When CuSiO3 (dehydrated dioptase, R-3) is measured, the band gap is 3.52 eV (powder, 300 K, UV-VIS reflectance). Within HSE06+D3(BJ), CuSiO3 (space group Pmma) (remark: not the ground state) is found to have a computed energy band gap of 3.8 eV.

CaV2O6 (space group C2/m) (-4.5% biaxial strain in (001), no Poisson relaxation) was studied in DFT (PBEsol) (remark: doubtful: two programs disagree under PBEsol), where its strain energy E_s equals 16.95 meV atom⁻¹ and its mean biaxial stress (tension positive) equals -4.280 GPa.

Within SCAN, IrAsSe (space group P213) (remark: doubtful: it includes the strain energy of another functional's geometry) is found to have a heat of formation of -0.6 eV per atom.

Within DFT (r2SCAN), K2CdSnS4 (space group C2) (-0.8% uniaxial strain along [010]) is found to have a V/N of 29 Å³ per atom.

HfTi3N4 (space group Pmmm) was studied in DFT (r2SCAN), where its electronic DOS in a window of about ±0.2 eV centered on the Fermi energy equals 0.383 states/eV per atom, its modulus of rigidity (Hill average) equals 185.7 GPa, its Young's modulus (Voigt–Reuss–Hill average) equals 457.1 GPa, its Hill-averaged Poisson ratio equals 0.231, its longitudinal wave velocity of the polycrystalline aggregate equals 8.267 km/s and its transverse wave speed c_T in a polycrystalline solid equals 4.892 km/s.

SrCaCl2Br2 (space group P-1) was studied in hybrid DFT (HSE06), where its computed energy band gap equals 6.2 eV.

NiGeO3 (space group R-3) was studied in DFT (PBEsol), where its elastic stiffness coefficient c44 equals 89.19 GPa, its maximum site-projected spin moment equals 1.568 μB, its Hill-averaged Poisson ratio equals 0.301, its longitudinal wave velocity of the polycrystalline aggregate equals 7.362 km/s, its transverse wave speed c_T in a polycrystalline solid equals 3.924 km/s and its Debye temperature derived from elastic moduli equals 615.0 K.

Ti6In2C (space group P4/mmm) was studied in DFT (PBEsol), where its V/N equals 16 Å³ per atom.

Ta2AlCo5 (space group C222) (uniaxial [100] strain of -1.2%) was studied in OFR2, where its electronic DOS in a window of about ±0.2 eV centered on the Fermi energy equals 0.837 states/eV per atom, its near-E_F spin polarization equals -36.62 % and its maximum site-projected spin moment equals 1.035 μB.

Be3HgS3Se (space group P3m1) was studied in r²SCAN+SOC, where its V/N equals 18 Å³ per atom.

Within DFT (r2SCAN), Ti4MoWAl6 (space group C2/m) is found to have a shortest W–neighbor distance in the first coordination shell of 2.691 Å and a first-shell W bond distance (max.) of 2.919 Å.

W6Ge2P (space group P-62m) was studied in DFT (r2SCAN), where its electronic DOS in a window of about ±0.2 eV centered on the Fermi energy equals 0.718 states/eV per atom.

Within hybrid DFT (HSE06), Ta3Pb (space group Cmmm) (remark: doubtful) is found to have a V/N of 19 Å³ per atom.

Within SevenNet-0 (machine-learned potential), KPdS6Br (space group P312) (remark: without LO-TO splitting) is found to have a maximum zone-center phonon frequency (no LO-TO splitting) of 431 cm-1.

K3AuC4N4 (space group R3c) was studied in DFT (PBEsol), where its V/N equals 20 Å³ per atom.

Within PET-OMAD-S (machine-learned potential), Mg4ZnS3Se2 (space group R3m) is found to have an elastic stiffness coefficient c44 of 13.87 GPa, a Hill-averaged Poisson ratio of 0.356, a longitudinal wave velocity of the polycrystalline aggregate of 5.107 km/s, a transverse wave speed c_T in a polycrystalline solid of 2.417 km/s and a Debye temperature derived from elastic moduli of 283.9 K.